When AlN in Fm-3m (-3% biaxial strain in the (001) plane) is calculated with HSE06@PBE, the calculated minimum direct band gap is 7.051 eV. Measurements on AlN (F-43m) find a smallest direct gap of 5.93 eV (film, spectroscopic ellipsometry).
When spinel MgSc2Se4 is calculated with PBE, the calculated minimum direct band gap is 1.068 eV. When it is measured, the optical gap is 2.3 eV (a weak edge, below a stronger one near 2.8 eV, at 295 K, from a Tauc plot of absorption, on a powder).
When Mo4SeTe7 in #6 (-1.5% (001) biaxial strain) is calculated with HSE06@PBE, the calculated minimum direct band gap is 1.176 eV.
We ran HSE06@PBE on GeSiO4 in #7 (+1.5% [010] uniaxial strain) and found that its calculated minimum direct band gap is 6.191 eV.
We ran PBEsol on Ca3H2I4 in #139 (under 1.5 GPa) and found that its calculated minimum direct band gap is 2.294 eV.
We ran PW91 on Sr2TiSnO6 in Fm-3m and found that its calculated minimum direct band gap is 3.235 eV.
We ran PBE+D3(BJ) on MgZn4SSe4 in Imm2 and found that its calculated minimum direct band gap is 1.482 eV.
We ran PBE0 on Sc3InN4 in #11 (+1.5% [100] uniaxial strain) and found that its calculated minimum direct band gap is 2.683 eV.